Calculations on ordered AlP$_{0.5}$As$_{0.5}$ (space group R3m) (at 2 GPa) with GW (G0W0 from PBE) yield a calculated minimum direct energy gap of 2.968 eV. With PET-OMat-S (machine-learned potential), we obtain for GaSbSeTe$_2$ (space group Imm2) (+0.5% uniaxial strain along [001]) a volume of 28.1 A^3/atom. Calculations on Ba3MgNb2O9 (space group P-3m1) (at 5 GPa) with r2SCAN yield a ΔV/V of -3.181 %. With LDA, we obtain for CoNiRu$_2$Si$_8$ (space group Cm) a N(E) within ~0.4 eV of E$_F$ of 0.296 states/eV per atom. With rev-vdW-DF2, we obtain for MoSeTe (space group P$\bar{6}$m2) (-1% biaxial strain in the (0001) plane) a frequency of the lowest Γ-point optical mode (negative values denote imaginary frequencies) of 26.80 1/cm. With LAK, we obtain for Ru3IrO8 (space group Cmmm) a N(E) within ~0.4 eV of E$_F$ of 0.484 states/eV per atom. Calculations on wurtzite magnesium telluride (space group P6$_3$mc) (+1.5% biaxial strain in the (10-10) plane) with PBEsol yield a calculated E$_g$ of 2.24 eV. Measurements on unstrained MgTe (β, wurtzite, P63mc) find a band gap of 3.49 eV (direct). With LDA, we obtain for MoReS$_2$Se$_2$ (space group P$\bar{6}$m2) (-1.6% biaxial strain in the (0001) plane) a N(E) within ~0.2 eV of E$_F$ of 0.307 states/eV per atom. With MACE-MPA-0 (machine-learned potential), we obtain for a 2D slab of ordered In$_{0.5}$Ga$_{0.5}$Se (-0.75% biaxial strain in its plane) an E(ε) − E(0) of 0.939 meV per atom and an average in-plane stress (tensile positive) of -0.606 N/m. With LDA, we obtain for I$_2$KTl (space group P$\bar{3}$m1) a directionally averaged hole effective mass (harmonic mean) of 0.823 m0, a Voigt–Reuss–Hill shear modulus of 6.53 GPa, a Young's modulus (Voigt–Reuss–Hill average) of 17.56 GPa, a C11 of 22.30 GPa and a C12 of 16.07 GPa. Calculations on La$_2$P$_3$Rb$_3$ (space group R$\bar{3}$m) with revPBE yield an enthalpy of formation of -0.54 eV atom⁻¹. With PBE, we obtain for cubic lead titanium oxide (space group Pm$\bar{3}$m) a volume of 12.5 A^3/atom. When PbTiO3 (P4mm) is measured, the volume is 12.68 Å³/atom (298 K, diffraction). With PET-MAD-S 1.6 (machine-learned potential), we obtain for Co$_2$GePt$_2$Si$_3$ (space group Pm) (+2.4% biaxial strain in the (001) plane) an E(ε) − E(0) of 13.18 meV per atom and an average in-plane stress (σ$_{xx}$ + σ$_{yy}$)/2 (tensile > 0) of 6.128 GPa. With r2SCAN, we obtain for TiW (space group R$\bar{3}$m) a N(E) within ~0.2 eV of E$_F$ of 1.387 states/eV per atom, an average Fermi velocity of 3.919 10⁵ m/s and a relative total energy (R3 phase taken as zero) of 219.4 meV per atom. With LDA, we obtain for purple plague (Al2Au) (space group Fm-3m) a mass per unit volume of 7.897 g/cm^3, a mean distance to the closest neighbouring atom of 2.578 angstrom, an a of 5.954 angstrom and an average of the 8 shortest interatomic distances from the Au site of 2.578 angstrom. Measurements on it find a density of 7.5 g/cm³ (C1) and a = 6 Å (face-centred cubic). Calculations on cubic perovskite MoO$_3$Pb (at 2 GPa) with PBE (remark: without LO-TO splitting) yield a highest Γ-point phonon frequency of 562 1/cm.